Computed values

AM05 run on LaYCuZn (space group F-43m) finished: volume = 22.4 Å³/atom
vdW-DF-C09 run on Mg2LaAg (space group F-43m) finished: volume = 23.5 Å³/atom
DFT-PBEsol run on CaMgS2 (space group P4/mmm) finished: lowest optical phonon at the zone centre (negative if imaginary) = 113.9 cm⁻¹, mean electronic relative permittivity = 5.565, long-wavelength refractive index (mean over directions) = 2.359, birefringence (extraordinary less ordinary index) = -0.007
hybrid DFT (HSE06) run on Na2Mg2SbBi (space group P4mm) finished: energy of formation = -0.55 eV/atom
PET-MAD-S 1.6 (machine-learned potential) run on ordered AlAs0.8Sb0.2 (space group I-4) finished: elastic constant C44 = 48.51 GPa, Poisson's ratio (Hill average) = 0.252, Vickers hardness (empirical estimate) = 5.624 GPa, longitudinal speed of sound in a polycrystal = 5.421 km/s, transverse speed of sound in a polycrystal = 3.120 km/s, elastic Debye temperature = 356.9 K
r2SCAN+D3(BJ)-ATM run on ZnSiPSb (space group Cc), under biaxial strain of +0.75% in the (001) plane finished: theoretical smallest direct gap = 1.032 eV
hybrid DFT (HSE06) run on CaO2 (space group Pna21), -1% biaxial strain in the (001) plane finished: theoretical band gap = 5.84 eV
DFT-PBEsol run on ZrGe (space group Fm-3m) finished: electron-phonon coupling constant λ = 0.207, electrons' mean free path at 300 K = 12.09 nm
r2SCAN+SOC run on Zr3Te (space group Pm-3m), on the lattice of Ti3Te (remark: doubtful) finished: mean Fermi velocity = 4.375 10⁵ m/s
DFT-PBEsol run on ScAl2N3 (space group I-4m2) finished: elastic constant C33 = 244.1 GPa, elastic constant C44 = 79.55 GPa, Poisson's ratio (Hill average) = 0.327, longitudinal speed of sound in a polycrystal = 9.020 km/s, transverse speed of sound in a polycrystal = 4.576 km/s, elastic Debye temperature = 673.6 K
r2SCAN+D3(BJ) run on Sn2PtS3Se3 (space group P3m1), ε_[0001] = +2.4%, uniaxial finished: lowest optical phonon at the zone centre (negative if imaginary) = 17.40 cm⁻¹
r2SCAN-L run on Rb3NbSe4 (space group I-43m) finished: volume = 35.6 Å³/atom
DFT (r2SCAN) run on AgPN2 (space group I-42d), at 8 GPa finished: change in volume = -3.651 %
DFT-PBEsol run on rock-salt ZrN finished: volume = 11.8 Å³/atom; vs measured: volume 11.99 Å³/atom (diffraction)
GW (G₀W₀@r2SCAN) run on CsRb3Sr2Ca2As4 (space group Fmm2) finished: theoretical band gap = 2.05 eV
hybrid DFT (HSE06) run on Fe3PtB2 (space group Fmm2), on the lattice of Fe3NiB2 finished: net moment = 1.33 μB/atom
hybrid DFT (HSE06) run on AgAuCuVTe4 (space group P222) finished: mean distance from Au to its 4 nearest neighbours = 2.698 Å
DFT (r2SCAN) run on ordered PbSe0.5Te0.5 (space group R-3m), (0001) biaxial strain, ε_∥ = +3%, ε_⊥ = 0 finished: energy relative to the unstrained cell = 17.57 meV/atom, mean in-plane stress, positive in tension = 2.745 GPa
r2SCAN+D3(BJ) run on La3N2 (space group R-3m) finished: density of states within about 0.2 eV of the Fermi level = 0.606 states/eV per atom
DFT (r2SCAN) run on Zr2Ir3Cd2 (space group R-3m), +2.4% uniaxial strain along [1-100] (remark: without LO-TO splitting) finished: top optical phonon = 199 cm-1
hybrid DFT (HSE06) run on LaCuAlSi2 (space group I4mm), using the LaPtAlSi2 cell parameters finished: theoretical band gap = 0.00 eV
WC run on WRuNi2 (space group I-4m2) finished: density of states within about 0.2 eV of the Fermi level = 0.891 states/eV per atom, mean Fermi velocity = 2.792 10⁵ m/s
DSH run on Cd2MnI2Cl4 (space group C2/m) finished: largest spin moment on one atom = 4.671 μB
DFT-PBEsol run on Zr3Co4Zn (space group R-3m) finished: density of states within about 0.2 eV of the Fermi level = 0.587 states/eV per atom, spin polarisation near the Fermi level = 26.87 %, shear modulus (Hill average) = 57.32 GPa, Young's modulus (Hill average) = 153.7 GPa, elastic constant C11 = 245.6 GPa, elastic constant C12 = 124.4 GPa
PET-OMat-S (machine-learned potential) run on LuSc2S3 (space group P-3m1) finished: volume = 18.4 Å³/atom
hybrid DFT (HSE06) run on Ga6P2As3Sb (space group P-4m2), +1% biaxial strain in the (001) plane finished: volume = 23.2 Å³/atom
DFT (r2SCAN) run on Ta4CoGe (space group I422) finished: theoretical band gap = 0.00 eV
hybrid DFT (HSE06) run on LiSc2O3H (space group Immm) finished: mean electron mass = 0.72 m_e
r2SCAN+rVV10 run on CuGaAl (space group F-43m) finished: density of states within about 0.2 eV of the Fermi level = 0.254 states/eV per atom, mean Fermi velocity = 12.55 10⁵ m/s
DD-r2SCANH run on Na2TaBiO6 (space group R3), under biaxial strain of -0.8% in the (0001) plane finished: theoretical smallest direct gap = 3.716 eV
DFT (r2SCAN) run on Ti2Cu3 (space group C2/m), using the Ti2Pd3 cell parameters finished: density of states within about 0.2 eV of the Fermi level = 1.082 states/eV per atom
DFT-PBEsol run on ScGeTe (space group P4/nmm) finished: density of states within about 0.2 eV of the Fermi level = 0.476 states/eV per atom, shear modulus (Hill average) = 45.93 GPa, Young's modulus (Hill average) = 114.1 GPa, elastic constant C11 = 137.9 GPa, elastic constant C12 = 57.56 GPa, elastic constant C13 = 41.65 GPa